CuCdGaS₃ (Cm), ε_biax = +1.5% in the (001) plane by PBE0 → computed band-gap energy 2.07 eV
FePdPt2 (P4/mmm), -1.5% uniaxial strain along [110] by LDA+SOC → computed band-gap energy 0.00 eV
Hf₄BN₃ (Pm3̄m) by PBEsol → computed band-gap energy 0.00 eV
Hf₃SeS (Cmcm) by HSE06 → computed band-gap energy 0.00 eV
zinc indium telluride (P4̄2m) by HSE06 → computed band-gap energy 1.46 eV [lab value: ZnIn2Te4 (I-4): band gap = 1.4 eV (indirect, photoconductivity)]
YCu4Zn2 (I4/mmm) by LDA → computed band-gap energy 0.00 eV
Ba₃La (P6̄m2), lattice fixed to that of Ba₃Sr by HSE06 → computed band-gap energy 0.00 eV
ordered VI₀.₇₅Br₁.₂₅ (Cm) by BEEF-vdW (remark: not the ground state) → computed band-gap energy 1.17 eV
NaCl-type barium oxide by TASK → computed band-gap energy 3.22 eV [lab value: band gap = 4.2 eV (single crystal)]
ordered In₀.₂₅Al₀.₇₅N (Amm2), +3% biaxial strain in (001), no Poisson relaxation by PBEsol+D3(BJ) → computed band-gap energy 1.67 eV
AgInCl4 (I-4), at 3 GPa by HSE06 → computed band-gap energy 3.84 eV
Hf₃NbC₄ (Pm3̄m) by PBEsol → computed band-gap energy 0.00 eV
K₂GaF₅ (P4/mmm) by r2SCANh → computed band-gap energy 7.82 eV
ordered Ga₀.₈Al₀.₂N (I4̄m2), P = 4 GPa by HSE06 → computed band-gap energy 3.56 eV [lab value: Ga0.8Al0.2N (alloy, P63mc): band gap = 3.81 eV (film, photoluminescence peak)]
ordered BeZn₀.₅Cd₀.₅Se₂ (Pc) by HSE06 → computed band-gap energy 3.19 eV
Zn5Sn3Se8 (R-3m) by EV93 → computed band-gap energy 0.00 eV
theta-Ni2Si (P63/mmc) by PBEsol+SOC → computed band-gap energy 0.00 eV [lab value: Ni2Si (Pnma): band gap = 0 eV (metallic, no gap)]
LiVSe₃ (Cm) by HSE06 → computed band-gap energy 1.40 eV
LaTaO4 (I41/amd), on the lattice of LaVO4 by MGGAC → computed band-gap energy 5.64 eV
CsCO₃ (R3̄c) by r2SCAN → computed band-gap energy 0.00 eV
2H-molybdenum ditelluride (P6₃/mmc), -0.5% strain applied along the [11̄00] axis by r2SCAN0 → computed band-gap energy 1.90 eV [lab value: unstrained MoTe2 (2H, P63/mmc): band gap = 1.0 eV]
ScSBr (C2/m) by DD-PBE0 → computed band-gap energy 3.92 eV
Ti₄NiPt₃Ge₄ (P4̄3m) by MS0 → computed band-gap energy 0.81 eV
Hf3Zr2S6Se4 (P3m1), at 0.5 GPa by HSE06+D3(BJ) → computed band-gap energy 0.70 eV
Pb3GeS4 (R-3m), on the lattice of Pb3SnS4 by HSE06 → computed band-gap energy 0.84 eV
Zn₃In₃As₂PTe₃ (Cm) by HISS → computed band-gap energy 1.47 eV
rock-salt PbSe (Fm-3m), +1.5% shear strain between [110] and [001] by PBEsol (remark: doubtful: the gap is so narrow that the bands may be crossed or inverted) → computed band-gap energy 0.07 eV [lab value: unstrained PbSe (Fm-3m): band gap = 0.27 eV (approximate)]
Rb₂AgAsF₆ (Fm3̄m), lattice fixed to that of Rb₂NaAsF₆ by HSE06 → computed band-gap energy 3.64 eV
RuIn₃ (P4₂/mnm) by HSE06 → computed band-gap energy 0.54 eV
BaPdAlSi2 (I4mm) by r2SCAN → computed band-gap energy 0.00 eV
Ca₂SeF₂ (I4/mmm) by DD-PBE0 → computed band-gap energy 4.40 eV
α-cristobalite silica (P4₁2₁2), ε_biax = -0.5% in the (001) plane by DD-RSH-CAM → computed band-gap energy 10.84 eV [lab value: unstrained SiO2 (amorphous, fused silica): band gap = 9.0 eV (298 K)]